First-principles data

Crystal; Symmetry; Theory; Cell volume per atom [A^3/atom]; measured
YTi2Ga4; I4/mmm; r2SCAN meta-GGA; 17.6; volume = 17.65 Å³/atom (diffraction)